Computed values

Crystal; Symmetry; Method; Remark; Result; observed
B2 RuAl; Pm3̄m; BEEF-vdW; -; net moment 0.00 μB per atom; -
trirutile NiTa₂O₆; -; r2SCAN+rVV10; -; "longitudinal speed of sound 6.33 km/s; transverse speed of sound 3.33 km/s; Debye temperature 484 K"; -
MAX-phase Ti₂GeC; -; r2SCAN+rVV10; -; "lattice constant a 3.077 Å; lattice constant c 12.884 Å"; a = 3.079 Å (powder)
delafossite AgInO₂; R3̄m; AM05; -; volume 14.7 Å³ per atom; volume = 14.63 Å³/atom (diffraction)
YAl2; Fd-3m; revPBE; -; energy of formation -0.53 eV per atom; formation enthalpy = -160 kJ/mol (give or take 0.026, at 298 K, by high-temperature Calvet calorimetry)
VCl₃; R3̄; MACE-MPA-0 (a learned potential that was trained on PBE), at its own relaxed structure and not DFT's; -; volume 25.4 Å³ per atom; volume = 22.62 Å³/atom (diffraction)
CsYTe₃O₈; R3̄; revTPSS; -; volume 17.4 Å³ per atom; volume = 17.48 Å³/atom (298 K, diffraction)
Ru₂TiGe; Fm3̄m; HSEsol; -; lattice constant a 5.973 Å; a = 6.034 Å (polycrystal, 300 K, powder X-ray diffraction)
Ag8GeS6; Pna21; revPBE+D3; -; energy of formation -0.14 eV per atom; formation enthalpy = -287.9 kJ/mol (powder, 298 K, EMF with Ag4RbI5 solid electrolyte)
LaCuOSe; P4/nmm; vdW-DF-cx; -; calculated least direct gap 1.50 eV; band gap = 2.8 eV (powder, diffuse reflectance absorption edge)
K₂FeGe₃Se₈; P2₁; r2SCANh; -; net moment 0.00 μB per atom; -
B2 ScCu; Pm3̄m; revPBE; -; energy of formation -0.28 eV per atom; -
CsErZnSe₃; Cmcm; vdW-DF2; -; volume 32.5 Å³ per atom; volume = 29.45 Å³/atom (153 K, diffraction)
Co2TiSi; Fm-3m; r2SCAN+D4; -; net moment 0.50 μB per atom; net moment = 0.49 μB/atom (at 5 K, by SQUID magnetometry, on a polycrystal)
pyrite-type SiAs₂; -; B3LYP; -; calculated band gap 0.00 eV; -
Fe₂SiO₄; Pnma; r2SCAN; in its own antiferromagnetic order; net moment 0.00 μB per atom; -